First-principles data

1. Ti2NbN3 [I4/mmm]: PET-OMAD-S (machine-learned potential) elastic stiffness constant C44 103.2 GPa
2. CuInTe2 [I-42d]: CHGNet 0.3.0 (machine-learned potential) elastic stiffness constant C44 2.84 GPa, VRH Poisson's ratio 0.480, longitudinal wave speed cL in a polycrystal 2.743 km/s, transverse elastic wave velocity in the polycrystal 0.538 km/s, Debye temperature (elastic) 58.14 K [expt.: Poisson's ratio 0.313, longitudinal speed of sound 3.516 km/s (polycrystal, 295 K, ultrasonic pulse-echo), transverse speed of sound 1.85 km/s (at room temperature, by ultrasonic pulse-echo, on a polycrystal), Debye temperature 195 K (chalcopyrite)]
3. ordered InP₀.₇₅Sb₀.₂₅ [I4̄2m, no. 121]: GGA-PBEsol elastic stiffness constant C44 37.76 GPa, VRH Poisson's ratio 0.292, empirically estimated Vickers hardness 4.317 GPa, longitudinal wave speed cL in a polycrystal 4.370 km/s, transverse elastic wave velocity in the polycrystal 2.369 km/s, Debye temperature (elastic) 260.9 K
4. ordered Rb₀.₅K₀.₅Br [P4/mmm, no. 123]: r²SCAN elastic stiffness constant C44 6.05 GPa, VRH Poisson's ratio 0.273, longitudinal wave speed cL in a polycrystal 2.945 km/s, transverse elastic wave velocity in the polycrystal 1.645 km/s, Debye temperature (elastic) 169.5 K
5. B₄N₃P [P3m1, no. 156]: PET-MAD-S 1.6 (machine-learned potential) elastic stiffness constant C44 237.6 GPa, VRH Poisson's ratio 0.164, empirically estimated Vickers hardness 36.62 GPa, longitudinal wave speed cL in a polycrystal 13.36 km/s, transverse elastic wave velocity in the polycrystal 8.468 km/s, Debye temperature (elastic) 1440 K
6. CuInSe₂ [P3m1, no. 156]: GGA-PBEsol (remark: doubtful) elastic stiffness constant C44 12.75 GPa, VRH Poisson's ratio 0.372, longitudinal wave speed cL in a polycrystal 3.799 km/s, transverse elastic wave velocity in the polycrystal 1.716 km/s, Debye temperature (elastic) 199.9 K [expt.: CuInSe2 (I-42d): Poisson's ratio 0.35 (polycrystal, 295 K, from pulse-echo speeds of sound), Debye temperature 228 K (calorimetric, adiabatic microcalorimetry from 2 K); CuInSe2 (diamond-like, I-42d): longitudinal speed of sound 3.77 km/s (literature experiment), transverse speed of sound 2.1 km/s (literature experiment)]
7. Cd₂Hg₂ZnTe₅ [R3m, no. 160]: PET-OMAD-S (machine-learned potential) elastic stiffness constant C44 11.86 GPa
8. HfTi2N3 [P-3m1]: PET-MAD-S 1.6 (machine-learned potential) elastic stiffness constant C44 183.6 GPa, VRH Poisson's ratio 0.239, longitudinal wave speed cL in a polycrystal 7.143 km/s, transverse elastic wave velocity in the polycrystal 4.182 km/s, Debye temperature (elastic) 634.8 K
9. Cs₆OBr₃Cl [R3̄c, no. 167]: GGA-PBEsol elastic stiffness constant C44 7.61 GPa, highest phonon frequency at q = 0 for the cell used in the calculation 219.2 cm^-1, E_mix (ref. Cs₆OCl₄ and Cs₆OBr₄, both R3̄c) -5.418 meV atom⁻¹, VRH Poisson's ratio 0.257, longitudinal wave speed cL in a polycrystal 2.304 km/s, transverse elastic wave velocity in the polycrystal 1.318 km/s
10. ordered Ga₀.₅Al₀.₅Bi [P3m1, no. 156]: optB88-vdW elastic stiffness constant C44 16.69 GPa
11. La2LuScO6 [R3]: SevenNet-l3i5 (machine-learned potential) elastic stiffness constant C44 40.93 GPa, highest phonon frequency at q = 0 for the cell used in the calculation 572.3 cm^-1, VRH Poisson's ratio 0.287, longitudinal wave speed cL in a polycrystal 5.348 km/s, transverse elastic wave velocity in the polycrystal 2.922 km/s, Debye temperature (elastic) 382.3 K
12. Sc₂TaNbN₄ [P6̄m2, no. 187]: GGA-PBE (remark: doubtful) elastic stiffness constant C44 184.9 GPa, VRH Poisson's ratio 0.211, longitudinal wave speed cL in a polycrystal 8.090 km/s, transverse elastic wave velocity in the polycrystal 4.899 km/s, Debye temperature (elastic) 727.1 K